{"compound": "ReRh", "space_group": "Pmma", "method": "r2SCAN", "magnetic moment per atom [Bohr magnetons per atom]": 0.0}
{"compound": "Re2PI3", "space_group": "P21", "method": "r2SCAN+rVV10", "magnetic moment per atom [Bohr magnetons per atom]": 0.0}
{"compound": "KLaHfO4", "space_group": "P4/nmm", "method": "r2SCAN", "magnetic moment per atom [Bohr magnetons per atom]": 0.0}
{"compound": "orthorhombic LaScO3", "space_group": "Pnma", "method": "r2SCAN+rVV10", "magnetic moment per atom [Bohr magnetons per atom]": 0.0}
{"compound": "Li6Mg6Ge4Se13", "space_group": "I-43m", "method": "r2SCAN+rVV10", "magnetic moment per atom [Bohr magnetons per atom]": 0.0}
{"compound": "anti-ThCr2Si2-type La2BiO2", "method": "r2SCAN+rVV10", "magnetic moment per atom [Bohr magnetons per atom]": 0.0}
{"compound": "InSBr", "space_group": "P21/m", "method": "r2SCAN+rVV10", "magnetic moment per atom [Bohr magnetons per atom]": 0.0}
{"compound": "Ta4Ni2C", "space_group": "Fd-3m", "method": "r2SCAN", "magnetic moment per atom [Bohr magnetons per atom]": 0.0}
{"compound": "Pb", "space_group": "Fm-3m", "method": "PBE", "magnetic moment per atom [Bohr magnetons per atom]": 0.0}
{"compound": "YAuSi", "space_group": "P63mc", "method": "PBE", "magnetic moment per atom [Bohr magnetons per atom]": 0.0}
{"compound": "ErNiGe3", "space_group": "Cmmm", "method": "r2SCAN", "remark": "4f moments left out", "magnetic moment per atom [Bohr magnetons per atom]": 0.0}
{"compound": "Cs2KAlO3", "space_group": "C2/m", "method": "r2SCAN", "magnetic moment per atom [Bohr magnetons per atom]": 0.0}
{"compound": "KGaBr4", "space_group": "P212121", "method": "r2SCAN+rVV10", "magnetic moment per atom [Bohr magnetons per atom]": 0.0}
{"compound": "RhBr3", "space_group": "C2/m", "method": "r2SCAN+rVV10", "magnetic moment per atom [Bohr magnetons per atom]": 0.0}
{"compound": "Cd2AsCl2", "space_group": "P21/c", "method": "r2SCAN", "magnetic moment per atom [Bohr magnetons per atom]": 0.0}
{"compound": "NaTe2O4Cl", "space_group": "P4/mmm", "method": "r2SCAN+rVV10", "magnetic moment per atom [Bohr magnetons per atom]": 0.0}
{"compound": "ScCu2", "space_group": "I4/mmm", "method": "r2SCAN", "magnetic moment per atom [Bohr magnetons per atom]": 0.0}
{"compound": "CuGa2AsS2", "space_group": "I-4m2", "method": "r2SCAN", "magnetic moment per atom [Bohr magnetons per atom]": 0.0}
{"compound": "Sr3Ir4Sn4", "space_group": "I-43m", "method": "PBE", "magnetic moment per atom [Bohr magnetons per atom]": 0.0}
{"compound": "TiNbMoB6", "space_group": "P-6m2", "method": "PBEsol", "magnetic moment per atom [Bohr magnetons per atom]": 0.0}
{"compound": "LiAsF6", "space_group": "P42/m", "method": "r2SCAN+rVV10", "magnetic moment per atom [Bohr magnetons per atom]": 0.0}
{"compound": "Cs2Ru3Ir3P5", "space_group": "I-4m2", "method": "r2SCAN+rVV10", "magnetic moment per atom [Bohr magnetons per atom]": 0.0}
{"compound": "Ce2ThO6", "space_group": "P-3m1", "method": "r2SCAN", "magnetic moment per atom [Bohr magnetons per atom]": 0.0}
{"compound": "EuSe2", "space_group": "P4/nmm", "method": "r2SCAN", "magnetic moment per atom [Bohr magnetons per atom]": 2.1, "measured": "EuSe2 (tetragonal, I4/mcm): saturation moment per atom = 2.333 μB (single crystal, in a saturating field, 2 K, isothermal magnetisation)"}